DFT results

Formula, Space group, Case, observed, Functional, Remark, Result
CuRh₃, #221, -, -, PBEsol, -, compression modulus 255 GPa
orthorhombic OsB2, Pmmn, -, -, PBEsol, -, formation energy -0.23 eV atom⁻¹
ordered Si₀.₅Ge₀.₅, #164, "biaxial ε∥ = +2%, (0001) plane", -, r2SCAN, -, strain-induced change in total energy 10.83 meV/atom; average of the two in-plane principal stresses (tension taken as positive) 4.037 GPa
bcc vanadium metal, -, +1% uniaxial strain parallel to [001], "unstrained V (Im-3m): plasma energy = 4.9 eV (295 K, Drude fit), plasma energy = 5.16 eV (Drude fit by eye to infrared optical constants)", PBEsol, -, "D(E) averaged from about 0.2 eV below to about 0.2 eV above EF 1.712 states/eV per atom; Fermi velocity averaged over the Fermi surface 4.078 10⁵ m/s; Drude ħω_p (rms average over x, y and z) 8.384 eV; free-carrier plasma energy in the ab plane 8.411 eV; c-axis Drude plasma frequency 8.329 eV; orientationally averaged ρλ figure of merit 3.392 10⁻¹⁶ Ω m²"
GaAlSb2, P-4m2, -, -, PBE+D3(BJ), -, computed bandgap energy 0.44 eV
dimagnesium silicide, #225, +3% uniaxial strain parallel to [001], unstrained Mg2Si (Fm-3m): volume = 21.34 Å³/atom (diffraction), r²SCAN+rVV10, -, cell volume per atom 21.5 Å³/atom
BaMg₂Sb₂, #164, -, volume = 31.92 Å³/atom (diffraction), PBE+D3(BJ), -, cell volume per atom 31.4 Å³/atom
Ni₃Pd, #194, -, -, PET-OMat-S (machine-learned potential), -, lowest Γ-point phonon frequency excluding acoustic modes (imaginary reported as negative) 95.16 cm⁻¹
zincite (zinc monoxide), -, "biaxial ε∥ = -2.4%, (0001) plane", -, rigid-ion Morse (force field), -, strain-induced change in total energy 8.653 meV/atom; average of the two in-plane principal stresses (tension taken as positive) -5.147 GPa
AlCu3, Pmmm, on the lattice of NiCu3, -, r2SCAN, doubtful, Fermi velocity averaged over the Fermi surface 10.18 10⁵ m/s
ZnTe, F-43m, at 2 GPa, "ZnTe (F-43m) at ambient pressure: shear modulus = 23.4 GPa, Young's modulus = 61.3 GPa (bulk sample, nanoindentation), C11 = 71.3 GPa (300 K); ZnTe (cubic, F-43m) at ambient pressure: C44 = 31.2 GPa; ZnTe (zincblende, F-43m) at ambient pressure: C12 = 40.8 GPa (298 K)", PBEsol, -, shear modulus (VRH average) 24.29 GPa; modulus of elasticity (Hill average) 64.29 GPa; C11 81.18 GPa; C12 50.35 GPa; C44 32.95 GPa
rocksalt zinc monoselenide, -, -, "ZnSe (zincblende, F-43m): formation enthalpy = -163.2 kJ/mol, or -0.8457 eV/atom (300 K)", LAK, -, formation energy -0.49 eV atom⁻¹
TiCd, #129, "biaxial ε∥ = +3%, (001) plane", -, rev-vdW-DF2, doubtful, strain-induced change in total energy 12.16 meV/atom
NaLiS, #216, -, -, PBEsol, -, compression modulus 35 GPa
TiMoSi, I41md, -, -, PBEsol, doubtful, D(E) averaged from about 0.2 eV below to about 0.2 eV above EF 0.678 states/eV per atom
CsCl-type HfRu, -, lattice fixed to that of LuRu, -, PBEsol, -, D(E) averaged from about 0.2 eV below to about 0.2 eV above EF 0.221 states/eV per atom; Fermi velocity averaged over the Fermi surface 5.624 10⁵ m/s